Calculated properties

Within vdW-DF-cx, Pb3GeSe4 (I4/mmm) (remark: doubtful: it includes the strain energy of another functional's geometry) is found to have a formation energy of -0.5 eV/atom. Within PBEsol, Ba₃Zn₂Pb₂Si₂ (Cm) is found to have a formation energy of -0.4 eV/atom. Within rVV10, Cu₂S₃ (R3̄m) (remark: doubtful: the reference from which the result counts may be unsound) is found to have a formation energy of -0.1 eV/atom. CaPd₃B (Pm3̄m) was studied in HSE06, where its formation energy equals -0.7 eV/atom. GeSc2Te4 (R-3m) was studied in r2SCAN+rVV10, where its formation energy equals -0.4 eV/atom. Na₂NiCl₅ (I4mm) was studied in r2SCAN, where its formation energy equals -1.3 eV/atom. Sn₃S₂Se (C2/c) was studied in LDA, where its formation energy equals -0.6 eV/atom. Within PET-OMAD-S (machine-learned potential), Ga₅AlP₃As₃ (P3m1) is found to have a formation energy of -0.4 eV/atom. Within LDA, Co₂Al (P6₃/mmc) (remark: doubtful: it includes the strain energy of another functional's geometry) is found to have a formation energy of -0.2 eV/atom. NiHf (P31m) was studied in HSE06 (remark: doubtful: it includes the strain energy of another functional's geometry), where its formation energy equals -0.4 eV/atom. Measurements on NiHf (Cmcm) find a formation enthalpy of -96.7 kJ/mol (by direct synthesis calorimetry). Li₂AgAuSb₄ (P1) was studied in PET-MAD-S 1.6 (machine-learned potential), where its formation energy equals -0.2 eV/atom. Within PET-OMat-S (machine-learned potential), Be₃Hg₂Zn₃S₈ (P3m1) is found to have a formation energy of -0.6 eV/atom. Within r2SCAN, Sr2SnAs2 (Immm) is found to have a formation energy of -0.9 eV/atom. Within PBEsol, Ca₂OS (Pmmn) is found to have a formation energy of -2.6 eV/atom. CsK₂MnS₄ (I4̄2m) was studied in PBEsol, where its formation energy equals -0.9 eV/atom. Within optB88-vdW, TiBi (Pm3̄m) (remark: doubtful: it includes the strain energy of another functional's geometry) is found to have a formation energy of 0.1 eV/atom. Within BEEF-vdW, Sc3GaO (Pmmm) (remark: doubtful: it includes the strain energy of another functional's geometry) is found to have a formation energy of -1.4 eV/atom. Within BEEF-vdW, Mn₄Pt₂CuAg (C222) (remark: doubtful: it includes the strain energy of another functional's geometry) is found to have a formation energy of -0.2 eV/atom. Al₆Pb₅ (R3̄c) was studied in r2SCAN+D3(BJ) (remark: doubtful: it includes the strain energy of another functional's geometry), where its formation energy equals 0.3 eV/atom. Within HSE06, ordered MnSe₀.₅Te₀.₅ (Pmmn) (remark: not the ground state; doubtful: it includes the strain energy of another functional's geometry) is found to have a formation energy of -0.8 eV/atom. Within MS-B86bl, InB₂N₂Sb (P3m1) (remark: doubtful: it includes the strain energy of another functional's geometry) is found to have a formation energy of 0.5 eV/atom. ordered Ti₂Al₀.₅Ga₀.₅C (P6̄m2) was studied in rVV10, where its formation energy equals -0.7 eV/atom. Within PET-MAD-S 1.6 (machine-learned potential), TiMo₂Cu (P4mm) is found to have a formation energy of 0.0 eV/atom. Within SevenNet-0+D3(BJ) (machine-learned potential), Ba2ZnO3 (P-3m1) is found to have a formation energy of -2.0 eV/atom. MnPtSe₄ (C2/m) was studied in BEEF-vdW (remark: doubtful: it relaxed to a cell whose proportions differ from the given one's by over 8%), where its formation energy equals -0.4 eV/atom. Within RPA@r2SCAN, Pt₃Sn (Fm3̄m) (remark: doubtful: it includes the strain energy of another functional's geometry) is found to have a formation energy of -0.3 eV/atom. Measurements on Pt3Sn (Pm-3m) find a formation enthalpy of -200.8 kJ/mol (298 K, direct calorimetry). Within PBEsol, PdNi₂Ge₄ (R3̄m) is found to have a formation energy of -0.3 eV/atom. Pt₂Ni₃IrAl₆ (Amm2) was studied in HSE06 (remark: doubtful: it includes the strain energy of another functional's geometry), where its formation energy equals -0.9 eV/atom. CrIrPd₆ (P4/mmm) was studied in MACE-MPA-0 (machine-learned potential), where its formation energy equals 0.1 eV/atom. Cd6SSe2Te3 (Pm) was studied in PET-OMAD-S (machine-learned potential), where its formation energy equals -0.5 eV/atom. TaCoNiPt (F-43m) was studied in r2SCAN, where its formation energy equals -0.2 eV/atom. palladium monotelluride (PdTe) (P6₃mc) was studied in HSE06 (remark: doubtful: it relaxed to a cell whose proportions differ from the given one's by over 8%), where its formation energy equals -0.2 eV/atom. Measurements on PdTe (kotulskite, P63/mmc) find a formation enthalpy of -37.7 kJ/mol (298.15 K).